| compound | space group | case | functional | result | experiment |
|---|---|---|---|---|---|
| B5N2As3 | Imm2 | - | GFN1-xTB (tight binding) | lowest zone-center optical phonon frequency (negative if imaginary) 150.5 cm^-1 | - |
| GaAlP2 | P-4m2 | +0.8% uniaxial strain along [100] | PBE | lowest zone-center optical phonon frequency (negative if imaginary) 123.0 cm^-1; orientationally averaged electronic relative permittivity εr,∞ 9.363; n∞ (orientational average) 3.060 | - |
| Hg2SeTe | R3m | - | PBE | lowest zone-center optical phonon frequency (negative if imaginary) 19.21 cm^-1 | - |
| InBNAs | P-6m2 | - | PBE+D3(BJ) | lowest zone-center optical phonon frequency (negative if imaginary) -112.0 cm^-1 | - |
| TaNb3N4 | Pmm2 | - | MACE-MPA-0 (machine-learned potential) | lowest zone-center optical phonon frequency (negative if imaginary) 90.21 cm^-1 | - |
| HgZnS2 | P63mc | +2.4% uniaxial strain along [11-20], other dimensions held | PBEsol | lowest zone-center optical phonon frequency (negative if imaginary) 25.55 cm^-1 | - |
| HfSi3C4 | R3m | on the lattice of TiSi3C4 | PBEsol | lowest zone-center optical phonon frequency (negative if imaginary) 11.87 cm^-1 | - |
| Sn11Si | Cm | - | PBE | lowest zone-center optical phonon frequency (negative if imaginary) 31.04 cm^-1 | - |
| CsCl-type PdLi | - | +2% biaxial strain in the (001) plane, other dimensions held | PBEsol | lowest zone-center optical phonon frequency (negative if imaginary) 370.4 cm^-1 | - |
| ZrSi2N4 | R3m | +1.2% biaxial strain in the (0001) plane | PBEsol | lowest zone-center optical phonon frequency (negative if imaginary) 122.6 cm^-1; orientationally averaged electronic relative permittivity εr,∞ 7.873; n∞ (orientational average) 2.806; birefringence n∥ − n⊥ relative to the optic axis 0.239 | - |
| Cd2Hg2S3Se | P3m1 | +1% biaxial strain in the (10-10) plane | PET-OMat-S (machine-learned potential) | lowest zone-center optical phonon frequency (negative if imaginary) 24.50 cm^-1 | - |
| LaCuOSe (lanthanum copper oxyselenide) | P4/nmm | +2% uniaxial strain along [100] | PBEsol | lowest zone-center optical phonon frequency (negative if imaginary) 43.27 cm^-1; orientationally averaged electronic relative permittivity εr,∞ 8.304; n∞ (orientational average) 2.882 | - |
| Y2MnNiO6 | P-6m2 | - | MACE-MPA-0 (machine-learned potential) | lowest zone-center optical phonon frequency (negative if imaginary) 95.74 cm^-1 | - |
| wurtzite gallium(III) phosphide | P63mc | -0.75% biaxial strain in the (0001) plane | PBE | lowest zone-center optical phonon frequency (negative if imaginary) 76.67 cm^-1; orientationally averaged electronic relative permittivity εr,∞ 10.27 | unstrained GaP (F-43m): electronic permittivity 9.11 |
| CrSi2 (chromium disilicide) | P6422 | -1.2% uniaxial strain along [0001] | r2SCAN | lowest zone-center optical phonon frequency (negative if imaginary) 210.4 cm^-1 | - |
| CdHgSe2 | P-4m2 | -0.5% biaxial strain in the (001) plane | SevenNet-l3i5+D3(BJ) (machine-learned potential) | lowest zone-center optical phonon frequency (negative if imaginary) 22.64 cm^-1 | - |
| Ge4N4SO | Cm | - | SevenNet-0+D3(BJ) (machine-learned potential) | lowest zone-center optical phonon frequency (negative if imaginary) 96.21 cm^-1 | - |
| SnSi3 | P3m1 | +0.8% uniaxial strain along [11-20] | LDA | lowest zone-center optical phonon frequency (negative if imaginary) 64.36 cm^-1 | - |
| NbMo3 | Cmmm | - | SevenNet-l3i5 (machine-learned potential) | lowest zone-center optical phonon frequency (negative if imaginary) 73.14 cm^-1 | - |
| Ba2AgSb | Fm-3m | - | PBE | lowest zone-center optical phonon frequency (negative if imaginary) 55.97 cm^-1 | - |
| K4LiAlF8 | C2/m | - | PET-MAD-S 1.6 (machine-learned potential) | lowest zone-center optical phonon frequency (negative if imaginary) 62.28 cm^-1 | - |
| Fe3Co2Pt | P-3m1 | - | PET-OMat-S (machine-learned potential) | lowest zone-center optical phonon frequency (negative if imaginary) 110.2 cm^-1 | - |
| B2 YRh | - | -0.75% uniaxial strain along [001] | LDA | lowest zone-center optical phonon frequency (negative if imaginary) 149.2 cm^-1 | - |
| GeSi3 | Pmn21 | - | GFN1-xTB (tight binding) | lowest zone-center optical phonon frequency (negative if imaginary) 82.30 cm^-1 | - |
| Y2InN3 | Immm | - | PET-OMAD-S (machine-learned potential) | lowest zone-center optical phonon frequency (negative if imaginary) 107.0 cm^-1 | - |
| ZrNCl (zirconium nitride chloride) | - | 2D sheet, -1.5% uniaxial strain in its plane, at right angles to a shortest lattice vector | r2SCAN | lowest zone-center optical phonon frequency (negative if imaginary) 118.3 cm^-1 | - |
| InTl4AlSb6 | Cm | - | PET-OMAD-S (machine-learned potential) | lowest zone-center optical phonon frequency (negative if imaginary) 25.63 cm^-1 | - |
| Co2Ni5Al7 | P2/m | - | MACE-MPA-0 (machine-learned potential) | lowest zone-center optical phonon frequency (negative if imaginary) 101.8 cm^-1 | - |
| WMoSe4 | - | sheet, -0.75% uniaxial strain in its plane, at right angles to a shortest lattice vector | GFN1-xTB (tight binding) | lowest zone-center optical phonon frequency (negative if imaginary) 88.42 cm^-1 | - |
| TiO2(B) | C2/m | at 2 GPa | Buckingham (force field) | lowest zone-center optical phonon frequency (negative if imaginary) 153.3 cm^-1 | - |
| LuAuSn | F-43m | - | PBEsol | lowest zone-center optical phonon frequency (negative if imaginary) 132.3 cm^-1 | - |
| CuPt-ordered Ga2PAs | R3m | -1.5% uniaxial strain along [0001] | GFN1-xTB (tight binding) | lowest zone-center optical phonon frequency (negative if imaginary) 57.00 cm^-1 | - |